First-principles data

Sr2SnSe3 [P-3m1]
functional: LDA
average volume per atom: 28.0 Å³/atom

molybdenum [Fddd]
functional: PBEsol
average volume per atom: 15.6 Å³/atom
measured: Mo (Im-3m): volume = 15.59 Å³/atom (diffraction)

thallium hexafluoroarsenate [R-3]
functional: PBEsol
remark: doubtful: two programs disagree under PBEsol
average volume per atom: 15.7 Å³/atom

MgCd4Hg3S8 [P3m1]
functional: PET-MAD-S 1.6+D3(BJ) (machine-learned potential)
average volume per atom: 24.9 Å³/atom

TaMoS3Se [P3m1]
functional: rVV10
average volume per atom: 20.0 Å³/atom

SnPtS4 [P-3m1], at 2 GPa
functional: rev-vdW-DF2
average volume per atom: 19.6 Å³/atom

cubic BaCl2 [Fm-3m]
functional: PBEsol
average volume per atom: 31.4 Å³/atom
measured: volume = 32.95 Å³/atom (diffraction)

In2Y6Ga3Si [I4mm]
functional: PBEsol
average volume per atom: 22.9 Å³/atom